Simulation summary

DFT (r2SCAN) gives ε-iron monosilicide (remark: without LO-TO splitting) a highest phonon wavenumber at q = 0 (without LO–TO splitting) of 486 cm-1. Measurements on FeSi (P213) find a highest zone-centre phonon of 436 cm⁻¹ (cubic B20, Raman scattering).